Calculated properties

formula  symmetry  case  method  remark  result  measured
Fe$_2$Pt$_3$Ni$_2$  R3m, #160  -  EAM (force field)  -  volume 12.7 Å³ per atom  -
KLiInAs  R3m, #160  -  LDA  -  mean electron mass 0.13 electron masses  -
Ca2FeIr4Ge3  P-4m2  -  PET-OMat-S (machine-learned potential)  -  shear modulus (Hill average) 45.51 GPa; Young's modulus (Hill average) 122.8 GPa; elastic constant C11 179.6 GPa; elastic constant C12 101.9 GPa; elastic constant C13 116.2 GPa; elastic constant C33 204.6 GPa  -
MgLu$_2$SiO$_6$  R-3, #148  -  LDA  -  computed band gap 5.04 eV  -
SnSb2Te4  R-3m  at 1.5 GPa  rev-vdW-DF2  -  volume 31.5 Å³ per atom  SnSb2Te4 (R-3m) at ambient pressure: volume = 31.94 Å³/atom (diffraction)
HfZr2Ni4Ge4  Immm  -  LDA  -  density of states within about 0.4 eV of the Fermi level 0.444 states/eV per atom  -
BaSb$_7$O$_9$  P4/mmm, #123  -  r²SCAN  -  energy of formation -1.03 eV per atom  -
Cd2HgMgTe4  Cm  -  SCAN+rVV10  doubtful: it includes the strain energy of another functional's geometry  energy of formation -0.49 eV per atom  -